First-principles data

Calculations on ordered W0.875Mo0.125 [C2/m] (+0.8% strain applied along the [010] axis) with PBE yield a volume of 16.1 Å³/atom.
With PBEsol, we obtain for CrN [I4/mmm] a volume of 8.4 Å³/atom. As measured, CrN (Fm-3m) has a volume of 8.92 Å³/atom (diffraction).